Simulation summary

Compound, Space group, Case, Method, Remark, Average volume per atom [Å^3/atom], measured
cadmium selenide (CdSe), "Fm-3m, cubic", [111] axis strained uniaxially by +3.6%, PW91, -, 24, unstrained CdSe (P63mc): volume 28.05 Å³/atom (diffraction)
Sr2SnTiO6, "P4/mmm, tetragonal", -, rigid-ion Morse (force field), -, 13, -
Cr4Co4Ga7, I4/mmm, -, PBE, -, 14, -
InGaPSb, "I-4m2, tetragonal", -, PET-OMAD-S (machine-learned potential), -, 27, -
HfWN2, "P-6m2, hexagonal", -, SevenNet-l3i5 (machine-learned potential), doubtful: it relaxed to a cell whose proportions differ from the given one's by over 8%, 11, -
tetragonal rutile vanadium dioxide, -, [001] axis strained uniaxially by -1.2%, MACE-MPA-0 (machine-learned potential), -, 10, unstrained VO2 (P42/mnm): volume 9.77 Å³/atom (diffraction)
strontium chloride (SrCl2), "Pnnm, orthorhombic", -, PBEsol, -, 33, SrCl2 (Fm-3m): volume 28.30 Å³/atom (diffraction)
RuCu, "P4/mmm, tetragonal", -, SevenNet-0 (machine-learned potential), -, 13, -
CrB-type ThIr, -, -, r2SCAN, -, 23, -
BaMg2Bi2, "P-3m1, trigonal", +3% isotropic strain within the (0001) plane, r2SCAN+rVV10, -, 35, unstrained BaMg2Bi2 (P-3m1): volume 33.63 Å³/atom (diffraction)
ordered Sc0.5Al0.5N, "Pna21, orthorhombic", -, r2SCAN, -, 12, -
CuCo3, "P4/mmm, tetragonal", -, MACE-MPA-0 (machine-learned potential), -, 11, -
α-tantalum hemicarbide, "P-3m1, trigonal", -1% isotropic strain within the (0001) plane, PBE, -, 14, "unstrained Ta2C (P-3m1): volume 13.77 Å³/atom (293 K, diffraction)"
TaVS5, "Cmcm, orthorhombic", external pressure of 6 GPa, rev-vdW-DF2, -, 23, -
Ti2Ta2NbVC6, "Amm2, orthorhombic", [001] axis strained uniaxially by -1.5%, PBEsol, -, 10, -
MnRh, "Pm-3m, cubic", -, PBE, -, 14, volume 14.20 Å³/atom (diffraction)